formula & symmetry & case & theory & remark & result & measured \\
\hline
tetragonal Fe$_{2}$RhPd & P4/mmm & neutral vacancy on the Pd sublattice (V$_\text{Pd}$), 32-atom cell & PBEsol & - & DOS near E$_{F}$ (about ±0.4 eV) 0.922 states/eV per atom; M$_{tot}$ per cell 0.000 Bohr magnetons; maximum local spin moment 2.902 Bohr magnetons & - \\
4H-GeC & - & - & r2SCAN & - & unit cell dimension a 3.225 Å; unit-cell edge length c 10.57 Å & - \\
orthorhombic WAlO$_{4}$ & Cmmm & In at the W position (In$_\text{W}$), 1 in 4 & LAK & doubtful: a missing or small moment may come from starting with too little spin, or none & DOS near E$_{F}$ (about ±0.4 eV) 0.120 states/eV per atom & - \\
FrRb2Ag3Sb2 & R-3m & neutral Fr vacancy, 32-atom cell, from the pure elements & PBEsol & - & E$_{form}$ 1.99 eV & - \\
monoclinic Rb$_{2}$NiAs$_{2}$ & C2/c & Co at the Ni position (Co$_\text{Ni}$), 1 in 6 & r2SCAN & - & unit cell dimension a 6.881 Å; unit-cell parameter b 14.35 Å; unit-cell edge length c 5.886 Å; ⟨d⟩ from the doped site to its 4 NNs 2.380 Å; relative change in volume per atom 0.089 % & - \\
Cs2LiRhCl6 & P-3m1 & neutral O interstitial, 30-atom cell, from the pure elements & r2SCAN & - & E$_{form}$ 0.73 eV & - \\
monoclinic Hf$_{2}$CoSn & P2$_{1}$/m & - & HSEsol+SOC & - & DOS near E$_{F}$ (about ±0.2 eV) 0.525 states/eV per atom & - \\
orthorhombic LaBrI$_{2}$ & Cmcm & 2D sheet, 1 layer & HSE12s & - & theoretical VBM–CBM gap 3.54 eV & - \\
Y4AlFe3I4 & Cm & - & rev-vdW-DF2 & - & average volume per atom 26.4 Å³/atom & - \\
rhombohedral Na$_{4}$AgI$_{5}$ & R$\bar{3}$m & neutral vacancy on the I sublattice (V$_\text{I}$) (site 1 of 3), 30-atom cell & HISS & - & theoretical largest energy gap near the Fermi level 2.840 eV; theoretical electronic gap between occupied and empty levels 0.354 eV; M$_{tot}$ per cell 1 Bohr magnetons; maximum local spin moment 0.031 Bohr magnetons & - \\
trigonal TiRhP & P31m & neutral vacancy on the Ti sublattice (V$_\text{Ti}$), 27-atom cell, from the pure elements & PBEsol & - & E$_{form}$ 3.10 eV & - \\
eulytite (Bi$_{4}$Si$_{3}$O$_{12}$) & - & Te at the Bi position (Te$_\text{Bi}$), 1 in 8 & HSE06 & - & theoretical largest energy gap near the Fermi level 3.481 eV; theoretical electronic gap between occupied and empty levels 0.822 eV; M$_{tot}$ per cell 1 Bohr magnetons; maximum local spin moment 0.575 Bohr magnetons & undoped Bi4Si3O12 (I-43d): optical gap = 4.35 eV (single crystal, transmission cut-off wavelength) \\
Zr2PtGe2 & C2/m & - & r2SCAN & - & unit cell dimension a 10.11 Å; unit-cell parameter b 4.083 Å; unit-cell edge length c 9.885 Å; crystal density 9.570 g cm⁻³; average nearest-neighbor distance ⟨d$_{NN}$⟩ 2.600 Å; conventional unit-cell parameter β 117.2 degrees & - \\
Mg7CuO8 & P4/mmm & neutral O vacancy (site 1 of 4), 64-atom cell, from the pure elements & r2SCAN & - & E$_{form}$ 6.11 eV & - \\
AgSeO3 & P-1 & sheet, 1 layer & HSE06+D3(BJ) & doubtful: this k-mesh is coarse for a metal & IP 7.30 eV & - \\
rhombohedral ordered Mg$_{0.4}$Cd$_{0.6}$S & R3m & neutral vacancy on the Mg sublattice (V$_\text{Mg}$) (site 1 of 2), 30-atom cell, from the pure elements & r2SCAN & - & E$_{form}$ 6.49 eV & - \\